Q: What does HSE06 give for LaAlTe2 (Pm)?
A: The computed smallest direct gap is 0.919 eV.

Task: estimate the HSE06 result for 2H-BaNiO3 (biaxial ε∥ = +0.75%, (10-10) plane).
Answer: computed smallest direct gap 3.194 eV

Q: What does HSE06 give for HgZn4S3Te2 (Imm2)?
A: The computed smallest direct gap is 1.279 eV.

Task: estimate the HSE06+D3(BJ) result for In2Ga2S3Se (R3m).
Answer: computed smallest direct gap 1.690 eV

Task: estimate the MS2 result for BiSbIn2O6 (Pmn21) (uniaxially strained by -1% along [001]).
Answer: computed smallest direct gap 2.238 eV

Q: What does DD-PBE0 give for CuAu-ordered GaAlAs2 (P-4m2) (under 4 GPa pressure)?
A: The computed smallest direct gap is 1.830 eV.

Q: What does DD-RSH-CAM give for Cs2AuAs (Cmcm)?
A: The computed smallest direct gap is 1.953 eV.

Task: estimate the HSE06 result for In2AlBN4 (I-4) (uniaxially strained by +1% along [110]).
Answer: computed smallest direct gap 2.575 eV

Task: estimate the HSE06+D3(BJ) result for Bi4Te3S3 (Pmn21) (+0.75% shear strain between [010] and [100]).
Answer: computed smallest direct gap 1.254 eV
In experiments on unstrained Bi2Te1.5S1.5 (alloy, R-3m), the band gap is 0.2 eV (ARPES at 10-80 K).

Q: What does B1WC give for Cs2NaInCl6 (Fm-3m)?
A: The computed smallest direct gap is 4.545 eV.
Measurements on it find an optical gap of 4.9 eV (powder, UV-vis absorption).

Task: estimate the RS-DDH result for tilasite (CaMgAsO4F) (under 4 GPa pressure).
Answer: computed smallest direct gap 8.202 eV

Q: What does GW (G0W0@r2SCAN) give for Ge3Se4O2 (P1) (biaxial ε∥ = -1.2%, (010) plane)?
A: The computed smallest direct gap is 2.849 eV.